Simulation summary

Zr$_{2}$Ti$_{3}$Al (space group R$\bar{3}$m, No. 166) by SevenNet-0 (machine-learned potential) -> volume per atom 19.1 Å3/atom
TaNbPd$_{2}$ (space group P4/mmm, No. 123) by TPSS -> volume per atom 16.1 Å3/atom
CsKRb$_{2}$Li$_{4}$Te$_{4}$ (space group I4mm, No. 107) by r²SCAN -> volume per atom 32.8 Å3/atom
Mg$_{2}$SSe (space group R$\bar{3}$m, No. 166), at 5 GPa by mBEEF -> volume per atom 17.7 Å3/atom
Ga$_{4}$As$_{3}$P (space group Amm2, No. 38) by PET-OMat-S+D3(BJ) (machine-learned potential) -> volume per atom 23.5 Å3/atom
Lu2ZrInO (space group P4/mmm) by r²SCAN -> volume per atom 19.4 Å3/atom
zinc-blende BeSe (space group F-43m) by PET-OMat-S (machine-learned potential) -> volume per atom 17.4 Å3/atom
Nb$_{2}$TaMo$_{3}$ (space group Cmm2, No. 35) by vdW-DF3-opt1 -> volume per atom 16.5 Å3/atom
Cu$_{2}$ZnBr$_{4}$ (space group P$\bar{4}$2m, No. 111) by OFR2 -> volume per atom 24.3 Å3/atom
ScInAlN$_{3}$ (space group P3m1, No. 156), at 4 GPa by MS-B86bl -> volume per atom 10.8 Å3/atom
Ba$_{2}$Cd$_{2}$Au$_{4}$ZnCu (space group C222, No. 21) by PBEsol -> volume per atom 23.2 Å3/atom
aluminum oxide (Al$_{2}$O$_{3}$) (space group R$\bar{3}$, No. 148) by LDA -> volume per atom 8.8 Å3/atom [measured: Al2O3 (R-3c): volume 8.47 Å³/atom (diffraction)]